Task: estimate the PBEsol result for the neutral Na$_\text{i}$ defect in UNa$_4$O$_5$ (space group I4/m) (simulation box of 40 atoms).
Answer: computed widest gap near the Fermi level 2.267 eV and computed gap between filled and empty levels 0.000 eV

Q: What does HSE06 give for the In$_\text{Hg}$ defect in AlHg$_2$AgS$_4$ (space group I$\bar{4}$2m) (1 of 8 replaced)?
A: The computed widest gap near the Fermi level is 1.454 eV and the computed gap between filled and empty levels is 0.000 eV.

Task: estimate the HSE06 result for a neutral S vacancy (next to 1 Al, 2 Cr and 1 Zn) in ZnCrAlS4 (space group Imma) (28-atom cell).
Answer: computed widest gap near the Fermi level 1.276 eV, computed gap between filled and empty levels 1.276 eV, net spin moment of the cell 12 μB and largest spin moment on one atom 3.042 μB

Task: estimate the TASK result for the neutral Sb$_\text{Al}$ defect (site 4 of 6) in Al$_6$GaAs$_6$Sb (space group R3m) (simulation box of 42 atoms).
Answer: computed widest gap near the Fermi level 0.621 eV and computed gap between filled and empty levels 0.621 eV

Task: estimate the PBEsol result for ZnCd$_2$Te$_3$ (space group Pm).
Answer: computed widest gap near the Fermi level 0.730 eV and computed gap between filled and empty levels 0.730 eV

Q: What does r2SCAN give for PtSrH$_4$ (space group Immm)?
A: The computed widest gap near the Fermi level is 2.021 eV and the computed gap between filled and empty levels is 2.021 eV.

Task: estimate the DD-PBE0 result for Sn substituting for Si (site 1 of 2) in GeSi2N4 (space group P21/m) (1 in 8).
Answer: computed widest gap near the Fermi level 5.186 eV and computed gap between filled and empty levels 5.186 eV

Q: What does HISS give for the point defect Pb(Bi) in ScBi2AlO6 (space group P2_1/c, monoclinic) (1/8 substitution)?
A: The computed widest gap near the Fermi level is 2.809 eV, the computed gap between filled and empty levels is 1.262 eV, the net spin moment of the cell is 1 μB and the largest spin moment on one atom is 0.208 μB.

Task: estimate the GW (G0W0 from r2SCAN) result for a neutral Se interstitial in YTlSeTe (space group P-6m2) (32-atom cell).
Answer: computed widest gap near the Fermi level 1.536 eV and computed gap between filled and empty levels 1.536 eV

Task: estimate the LAK result for P substituting for Se (site 2 of 2) in W2SeTe3 (space group Cm) (1 in 4).
Answer: computed widest gap near the Fermi level 0.519 eV and computed gap between filled and empty levels 0.000 eV

Task: estimate the HSE06 result for the neutral Vac$_\text{P}$ defect in VMnP$_2$O$_8$F$_2$ (space group P$\bar{1}$) (simulation box of 28 atoms) (remark: doubtful).
Answer: computed widest gap near the Fermi level 1.111 eV, computed gap between filled and empty levels 1.099 eV, net spin moment of the cell 3 μB and largest spin moment on one atom 2.460 μB

Task: estimate the r2SCAN+rVV10 result for the I$_\text{Se}$ defect (site 3 of 3) in ordered MoSe$_{1.75}$S$_{0.25}$ (space group R3m) (1 of 14 replaced).
Answer: computed widest gap near the Fermi level 0.653 eV and computed gap between filled and empty levels 0.000 eV

Task: estimate the r2SCAN result for the B$_\text{Al}$ defect in chalcopyrite AlCuS$_2$ (x_B = 12.5%).
Answer: computed widest gap near the Fermi level 2.288 eV and computed gap between filled and empty levels 2.288 eV
As measured, undoped AlCuS2 (chalcopyrite, I-42d) has a band gap of 3.49 eV.

Task: estimate the HSE12 result for the neutral P$_\text{In}$ defect (site 6 of 7) in In$_7$P$_3$AsSb$_3$ (space group Cm) (simulation box of 42 atoms).
Answer: computed widest gap near the Fermi level 0.239 eV and computed gap between filled and empty levels 0.239 eV

Task: estimate the HSE06 result for the Cr$_\text{Cu}$ defect (site 1 of 2) in Nb$_2$Cu$_3$O$_8$ (space group P$\bar{1}$) (1 of 6 replaced) (remark: not the ground state; doubtful).
Answer: computed widest gap near the Fermi level 1.680 eV
In experiments on Nb2Cu3O8 (P-1), the band gap is 2.5 eV (film, 145 nm, 295 K, UV-vis absorption edge).

Task: estimate the LDA result for the neutral V$_\text{Li}$ defect in IrLiNa$_2$Cl$_6$ (space group R3) (simulation box of 40 atoms).
Answer: computed widest gap near the Fermi level 2.032 eV and computed gap between filled and empty levels 0.000 eV

Task: estimate the OFR2 result for PtSn$_3$S$_4$Se$_4$ (space group P1).
Answer: computed widest gap near the Fermi level 0.667 eV and computed gap between filled and empty levels 0.667 eV

Task: estimate the HISS result for the Zr$_\text{Hf}$ defect (site 2 of 2) in ordered HfPtS$_{1.5}$Se$_{2.5}$ (space group P3m1) (1 of 8 replaced).
Answer: computed widest gap near the Fermi level 0.868 eV and computed gap between filled and empty levels 0.868 eV

Task: estimate the r2SCAN result for the Ga$_\text{Si}$ defect in Zn$_2$SiO$_4$-V (space group Imma) (1 of 4 replaced) (remark: doubtful).
Answer: computed widest gap near the Fermi level 2.977 eV
In experiments on undoped Zn2SiO4 (willemite, R-3), the band gap is 5.4 eV.

Q: What does HSE06 give for La4Cu4O4SSe3 (space group P4mm)?
A: The computed widest gap near the Fermi level is 2.771 eV and the computed gap between filled and empty levels is 2.771 eV.

Task: estimate the RS-DDH+SOC result for ordered In$_{0.5}$Al$_{0.5}$P$_{0.625}$Sb$_{0.375}$ (space group Pm).
Answer: computed widest gap near the Fermi level 0.727 eV and computed gap between filled and empty levels 0.727 eV

Q: What does DD-RSH-CAM give for the As$_\text{Se}$ defect (next to 3 Cd and 1 Mg) in Cd$_5$MgS$_2$Se$_4$ (space group R3) (1 of 8 replaced)?
A: The computed widest gap near the Fermi level is 1.084 eV, the computed gap between filled and empty levels is 1.084 eV, the net spin moment of the cell is 1 μB and the largest spin moment on one atom is 0.425 μB.

Task: estimate the r2SCAN result for the Li$_\text{Ge}$ defect in ordered CaSn$_{0.5}$Ge$_{0.5}$Se$_2$ (space group P2/m) (1 of 4 replaced).
Answer: computed widest gap near the Fermi level 1.501 eV and computed gap between filled and empty levels 0.000 eV

Q: What does r2SCAN+rVV10 give for scheelite WCaO$_4$?
A: The computed widest gap near the Fermi level is 4.577 eV and the computed gap between filled and empty levels is 4.577 eV.

Q: What does RS-DDH give for the Ag$_\text{Cd}$ defect (site 2 of 2) in BiCd$_2$AcO$_6$ (space group R3) (1 of 6 replaced)?
A: The computed widest gap near the Fermi level is 1.873 eV, the computed gap between filled and empty levels is 1.461 eV, the net spin moment of the cell is 1 μB and the largest spin moment on one atom is 0.438 μB.

Task: estimate the HSE06 result for the Bi$_\text{Sb}$ defect in Mn$_2$La$_3$Sb$_3$O$_{14}$ (space group R$\bar{3}$m) (1 of 6 replaced).
Answer: computed widest gap near the Fermi level 1.882 eV, computed gap between filled and empty levels 1.882 eV, net spin moment of the cell 18 μB and largest spin moment on one atom 4.458 μB

Task: estimate the DD-RSH-CAM result for SrSnF6 (space group Fm-3m).
Answer: computed widest gap near the Fermi level 13.60 eV and computed gap between filled and empty levels 13.60 eV

Task: estimate the HSE06 result for the Bi$_\text{Ca}$ defect (site 3 of 3) in Gd$_4$Ca$_3$O$_9$ (space group R3) (1 of 6 replaced).
Answer: computed widest gap near the Fermi level 1.779 eV, computed gap between filled and empty levels 1.656 eV, net spin moment of the cell 57 μB and largest spin moment on one atom 6.925 μB

Task: estimate the PBEsol result for ReCs$_3$O$_5$ (space group Cmcm).
Answer: computed widest gap near the Fermi level 2.754 eV and computed gap between filled and empty levels 2.754 eV

Q: What does HSE06+D3(BJ) give for Mo4S7Te (space group Cm)?
A: The computed widest gap near the Fermi level is 1.057 eV and the computed gap between filled and empty levels is 1.057 eV.

Task: estimate the r2SCAN result for Al substituting for Si in HfGe2Si3N8 (space group R-3m) (1 in 6).
Answer: computed widest gap near the Fermi level 1.533 eV and computed gap between filled and empty levels 0.000 eV

Task: estimate the HSE06+D3(BJ) result for ZnN2F2 (space group C2/m).
Answer: computed widest gap near the Fermi level 7.274 eV and computed gap between filled and empty levels 7.274 eV